- C7H6N2 (P21): r2SCAN+D3(BJ) volume 9.3 Å³/atom; vs experiment: volume = 9.55 Å³/atom (110 K, diffraction)
- ZnSnO2 (P21/m), at 5 GPa: rev-vdW-DF2 volume 14.0 Å³/atom
- Pt2Mo3W3 (P-4m2), +1.2% biaxial strain in the (001) plane: optPBE-vdW volume 16.0 Å³/atom
- AuAgTa3 (Fmm2), I4mm order: EAM (force field) (remark: doubtful: it relaxed to a cell whose proportions differ from the given one's by over 8%) volume 18.2 Å³/atom
- FeKF6 (R-3): PBEsol volume 13.9 Å³/atom
- Pt4Ti2HfSb4 (Ama2): r2SCAN volume 21.8 Å³/atom
- V3NP (I4/mcm): MACE-MPA-0 (machine-learned potential) volume 11.6 Å³/atom
- C10H12N2O8S2 (P-1), +2% biaxial strain in the (001) plane: rVV10 volume 10.5 Å³/atom; vs experiment: unstrained C10H12N2O8S2 (P-1): volume = 10.53 Å³/atom (diffraction)
- TaGaPb4O8 (Cmmm), at 6 GPa: r2SCAN volume 13.8 Å³/atom
- germanium tetrahydride (GeH4) (Cmcm): r2SCAN+rVV10 volume 8.4 Å³/atom
- Sr2NH (Fd-3m): PBEsol volume 19.2 Å³/atom
- Sr2CaPBi (P4/mmm), at 3 GPa: PET-OMAD-S (machine-learned potential) volume 32.3 Å³/atom
- ZnMgPb2S4 (Pm): PBEsol volume 26.4 Å³/atom
- Nb3Al2Mo3 (Immm): PBEsol volume 16.0 Å³/atom
- Ni6SiGe (P4/mmm): LDA volume 10.4 Å³/atom
- Zn3Mg4Se5Te2 (R3m): r2SCAN volume 21.2 Å³/atom